Computed values

Within a Pourbaix diagram (r²SCAN+rVV10, with tabulated energies of ions and oxides), arsenopyrite-type RuSbTe is found to have a maximum aqueous decomposition free energy ΔG$_{pbx}$ between −0.7 and 0.7 V at pH 13 of 1.05 eV per atom.